{"formula": "β-brass (CuZn)", "sg": "Pm-3m", "xc": "PET-OMAD-S (machine-learned potential)", "bulk modulus B [GPa]": 123, "experiment": "bulk modulus 116.1 GPa (298 K, adiabatic, from single-crystal elastic constants, ultrasonic)"}
{"formula": "CsCl-type CaTl", "sg": "Pm-3m", "xc": "DFT-LDA", "bulk modulus B [GPa]": 43}
{"formula": "fluorite CaF2", "case": "under 4 GPa", "xc": "DFT (PBEsol)", "bulk modulus B [GPa]": 105, "experiment": "CaF2 (Fm-3m) at ambient pressure: bulk modulus 86 GPa (from single-crystal elastic constants)"}
{"formula": "HfNbAl6", "sg": "Cmmm", "xc": "PET-OMAD-S (machine-learned potential)", "bulk modulus B [GPa]": 112}
{"formula": "BaMg2Sb2", "sg": "P-3m1", "xc": "AM05", "bulk modulus B [GPa]": 40}
{"formula": "cubic BAs", "sg": "F-43m", "case": "at 4 GPa", "xc": "DFT (PBEsol)", "bulk modulus B [GPa]": 155, "experiment": "BAs (cubic, F-43m) at ambient pressure: bulk modulus 148 GPa"}
{"formula": "wurtzite AlP", "sg": "P6_3mc", "xc": "DFT (PBEsol)", "bulk modulus B [GPa]": 87, "experiment": "AlP (F-43m): bulk modulus 95 GPa"}
{"formula": "LiGaSe2", "sg": "I-42d", "xc": "DFT-LDA", "bulk modulus B [GPa]": 43}
{"formula": "HfSe2", "sg": "P2_1/c", "xc": "DFT (PBEsol)", "bulk modulus B [GPa]": 58}
{"formula": "LiF", "case": "under 5 GPa", "xc": "PET-OMAD-S (machine-learned potential)", "bulk modulus B [GPa]": 87, "experiment": "LiF (B1 (rock salt), Fm-3m) at ambient pressure: bulk modulus 64.3 GPa (ultrasonic measurement)"}
{"formula": "LuAu2", "sg": "Fd-3m", "xc": "DFT (r2SCAN)", "bulk modulus B [GPa]": 125}
{"formula": "zinc-blende HgSe", "sg": "F-43m", "xc": "DFT (PBEsol)", "bulk modulus B [GPa]": 51, "experiment": "bulk modulus 53.8 GPa"}
{"formula": "Ta2WCN2", "sg": "P-6m2", "xc": "DFT (PBEsol)", "bulk modulus B [GPa]": 355}
{"formula": "Ga2AlPSb2", "sg": "I-4m2", "xc": "PET-OMat-S (machine-learned potential)", "bulk modulus B [GPa]": 52}
{"formula": "CdHgS2", "sg": "P3m1", "xc": "PET-OMAD-S (machine-learned potential)", "bulk modulus B [GPa]": 59}
{"formula": "TiHfCN", "sg": "P4/mmm", "xc": "PET-OMat-S (machine-learned potential)", "bulk modulus B [GPa]": 246}